DFT results

According to PBEsol, Rh7Au (Fm-3m, No. 225) has a volume of 14 Å³/atom.
According to PBEsol, NbFeIrNi (Pmmm, No. 47) (-3% isotropic strain within the (001) plane) has a volume of 13 Å³/atom.
According to r2SCAN, NiAgPd2Al2 (P3m1, No. 156) has a volume of 14 Å³/atom.
At the PBEsol level, BaLaAgSe3 (P2_1/m, No. 11) shows a volume of 29 Å³/atom.
At the MACE-MPA-0 (machine-learned potential) level, LaNiSb2 (P4/nmm, No. 129) shows a volume of 25 Å³/atom.
According to r2SCAN, Y3Ta2N5O2 (I4/mmm, No. 139) (at a pressure of 10 GPa) has a volume of 13 Å³/atom.
According to r2SCAN, Ge7Si4C3 (R3m, No. 160) (+2.4% isotropic strain within the (0001) plane) has a volume of 18 Å³/atom.
At the GFN1-xTB (tight binding) level, ordered Sn0.5Ge0.5 (Amm2, No. 38) shows a volume of 20 Å³/atom.
According to WC, SrCF (C2/m, No. 12) (-3% isotropic strain within the (001) plane) has a volume of 17 Å³/atom.
At the vdW-DF2 level, Zn3N2 (trizinc dinitride) (R-3c, No. 167) shows a volume of 12 Å³/atom.
According to BEEF-vdW, TaWC2 (Imm2) has a volume of 11 Å³/atom.
Measurements on unstrained PdSn3 (Cmce) find a volume of 22.45 Å³/atom (diffraction). At the PBEsol level, PdSn3 (Cmce, No. 64) (-0.5% isotropic strain within the (001) plane) shows a volume of 22 Å³/atom.